crystal  space group  case  functional  remark  result  measured
Cr5Ge  Cmmm  on the lattice of Cr5Si  DFT (PBEsol)  -  density of states within about 0.2 eV of the Fermi level 0.482 states/eV per atom  -
tetragonal TiFe2In  P4/mmm, tetragonal  spins up-down-up-down  r2SCAN meta-GGA  -  net magnetic moment 0.0 μB/atom  -
cubic Sc2PdCu  Fm-3m, cubic  -  PET-OMAD-S (machine-learned potential)  -  bulk modulus 104 GPa  -
hexagonal MnFe6Ge6  P6/mmm, hexagonal  +1% uniaxial strain along [11-20]  r2SCAN meta-GGA  -  density of states within about 0.4 eV of the Fermi level 0.452 states/eV per atom; spin polarisation near the Fermi level -21.50 %; largest spin moment on one atom 3.949 μB; energy relative to the unstrained cell 0.881 meV/atom; uniaxial stress, positive in tension 2.171 GPa  -
monoclinic PbC2O4  C2/c, monoclinic  +0.8% biaxial strain in the (010) plane  rev-vdW-DF2  -  energy relative to the unstrained cell 0.183 meV/atom; mean in-plane stress, positive in tension 0.447 GPa  -
orthorhombic Fe5PtNi6  Immm, orthorhombic  -  WC  -  density of states within about 0.4 eV of the Fermi level 0.769 states/eV per atom; spin polarisation near the Fermi level -43.50 %; largest spin moment on one atom 2.727 μB  -
tetragonal Mn2B  I4/mcm, tetragonal  -  DFT (PBEsol)  -  volume 9 Å³/atom  volume 9.29 Å³/atom (diffraction)
InSeO3H  P-1  -  HSE06 hybrid DFT  -  calculated smallest direct gap 3.717 eV  -
monoclinic Si2SO3  Cc, monoclinic  P1 order with 54% unlike pairs  vdW-DF3-opt1  doubtful: it includes the strain energy of another functional's geometry  energy relative to the C2 order with 54% unlike pairs -10.20 meV/atom  -
rhombohedral FeCuSbAsS6  R3, rhombohedral  -  DFT (PBEsol)  -  formation energy -0.2 eV/atom  -
monoclinic CrV3P4  Pm, monoclinic  -  r²SCAN+rVV10  -  density of states within about 0.2 eV of the Fermi level 0.514 states/eV per atom  -
monoclinic CdZrSi2O7  C2, monoclinic  -  GW (G0W0 from HSE06)  -  onset of strong absorption (10 per μm) 7.403 eV; reflectance at 589 nm 6.972 %; refractive index at 589 nm 1.718; extinction coefficient at 589 nm 0.000; refractive index at 193 nm 1.978; extinction coefficient at 193 nm 0.000  -
Heusler FeCo2In  Fm-3m, cubic  -  BEEF-vdW  -  volume 14 Å³/atom  volume 11.67 Å³/atom (diffraction)
Pb2FeAsO6  Fm-3m  -  optB88-vdW+SOC  not the ground state  net magnetic moment 0.5 μB/atom  -
monoclinic TiNb2TaC4  P2/m, monoclinic  -  HSE06 hybrid DFT  doubtful: it includes the strain energy of another functional's geometry  formation energy -0.8 eV/atom  -
tetragonal MgCdZn2O4  I-4m2, tetragonal  -  sX-LDA  -  calculated smallest direct gap 3.422 eV  -
monoclinic Mn2Fe3Co2  Cm, monoclinic  +5.4% shear strain between [010] and [001]  DFT (PBEsol)  -  net magnetic moment 1.7 μB/atom  -
trigonal Ga3AlTeSe3  P3m1, trigonal  at 2 GPa  rev-vdW-DF2  -  volume 25 Å³/atom  -
orthorhombic CaMgAg4Si2S8  Amm2, orthorhombic  -  HSE06 hybrid DFT  -  calculated band gap 2.6 eV  -
Ti4Si5Ge3  Cm  -  r2SCAN meta-GGA  -  volume 15 Å³/atom  -
trigonal Ga4NPAs2  P3m1, trigonal  at 2 GPa  GFN1-xTB (tight binding)  -  volume 20 Å³/atom  -
Pb2GeHgTe4  Cmmm  -  PET-MAD-S 1.6 (machine-learned potential)  -  lowest optical phonon at the zone centre (negative if imaginary) -59.44 cm⁻¹  -
trigonal GaAl5P5As  P3m1, trigonal  -2.4% biaxial strain in the (0001) plane  MS2  -  hole mass (harmonic mean over directions) 0.408 m_e  -
monoclinic V2Sn3S10  C2/m, monoclinic  on the lattice of V2Sn3Se10  HSEsol  -  calculated smallest direct gap 0.581 eV  -
tetragonal Au2PdIn  I4/mmm, tetragonal  -  SevenNet-l3i5 (machine-learned potential)  without LO-TO splitting  highest zone-center phonon frequency 125 cm-1  -
monoclinic In3GaP3Sb  Cm, monoclinic  -  PET-OMAD-S (machine-learned potential)  -  lowest optical phonon at the zone centre (negative if imaginary) 38.81 cm⁻¹  -
ScTe2  Immm  -  DFT-LDA  -  calculated band gap 0.0 eV  -
trigonal CaSnTeO6  P312, trigonal  +3% uniaxial strain along [1-100], other dimensions held  DFT (PBEsol)  -  mean electron effective mass 0.40 m_e  -
rhombohedral Mn2S3  R-3c, rhombohedral  -  HSE06 hybrid DFT  -  net magnetic moment 0.0 μB/atom  -
tetragonal Co2AlCu  P4mm, tetragonal  -  DFT-LDA  -  formation energy -0.1 eV/atom  -
orthorhombic Sn3GeSi2  C222, orthorhombic  -  PET-OMat-S (machine-learned potential)  -  formation energy 0.1 eV/atom  -
trigonal AgHf2N3  P-3m1, trigonal  -  RPA@r²SCAN  doubtful: it includes the strain energy of another functional's geometry  formation energy -1.2 eV/atom  -